crystal, symmetry, experiment, functional, heat of formation [eV/atom]
orthorhombic B6 Mg3 Mo2, "Cmmm, orthorhombic", -, r²SCAN, -0.17
tetragonal Gd2 Mg1 Pd2, "P4/mbm, tetragonal", -, r²SCAN, -0.72
orthorhombic Cs3 Pb4 Tl1, "Cmcm, orthorhombic", -, r²SCAN, -0.32
monoclinic Ir1 S1 Si1, "P21/c, monoclinic", -, r2SCAN+rVV10, -0.65
tetragonal Co1 Fe11 Pt4, "P-4m2, tetragonal", -, r²SCAN, -0.19
orthorhombic Au5 In1 K3, "Imma, orthorhombic", -, r²SCAN, -0.38
orthorhombic As1 Co3 Fe3 P2, "Imm2, orthorhombic", -, r²SCAN, -0.24
tetragonal Dy1 Mg8, "I4/mmm, tetragonal", -, PBE, -0.03
elpasolite Cs2NaScBr6, "Fm-3m, cubic", -, r2SCAN+rVV10, -2.04
orthorhombic Ba1 F5 Ti1, "Imma, orthorhombic", -, r²SCAN, -3.82
orthorhombic Li1 Na1 O4 V2, "Amm2, orthorhombic", -, r2SCAN+U, -2.38
NaVP2S6, Fdd2, -, r²SCAN, -0.76
tetragonal cesium tetrachlorogallate, "I41/a, tetragonal", -, r2SCAN+rVV10, -1.82
orthorhombic Mg1 P2, "Pna21, orthorhombic", -, r²SCAN, -0.48
K2UTcO6, R-3m, -, r²SCAN, -2.42
cubic Hg3 Ir1 K1, "Pm-3m, cubic", -, r²SCAN, -0.10
SnTaOF5, P-1, -, r2SCAN+rVV10, -3.05
orthorhombic Fe2 O1 S2 Sr1, "Pmmn, orthorhombic", -, r²SCAN, -1.49
hexagonal Hf2 Ni2 Sn1, "P63/mmc, hexagonal", -, r²SCAN, -0.41
KOs2O6, C2/m, -, PBE, -1.07
Mn2CrI7, R-3m, -, r2SCAN+rVV10, -0.56
rhombohedral Cs1 Sc1 Se2, "R-3m, rhombohedral", -, r2SCAN+rVV10, -1.86
trigonal F6 Mg2 Sn1, "P-31m, trigonal", -, HSE06, -3.17
SrSi2, Cmmm, "SrSi2 (I41/amd): formation enthalpy = -120.9 kJ/mol (298 K, Knudsen effusion mass spectrometry and weight loss)", r²SCAN, -0.38
trigonal Br9 In3 Rb2, "P-3m1, trigonal", -, r2SCAN+rVV10, -1.25
rhombohedral Br1 Cl1 Gd1, "R3m, rhombohedral", -, r2SCAN+rVV10, -2.19
FrCuF3, C2221, -, r²SCAN, -2.31
rhombohedral Al3 Co1 Mn6, "R-3m, rhombohedral", -, r²SCAN, -0.19
tetragonal Al2 Ni1, "I4/mcm, tetragonal", -, PBE, -0.46
tetragonal Cd1 Hg1 Te2, "P-4m2, tetragonal", -, PBE, -0.32
orthorhombic K1 O6 U1 V1, "Cmme, orthorhombic", -, r²SCAN, -2.87
monoclinic Ca1 F6 Na1 Sc1, "C2/c, monoclinic", -, r²SCAN, -3.95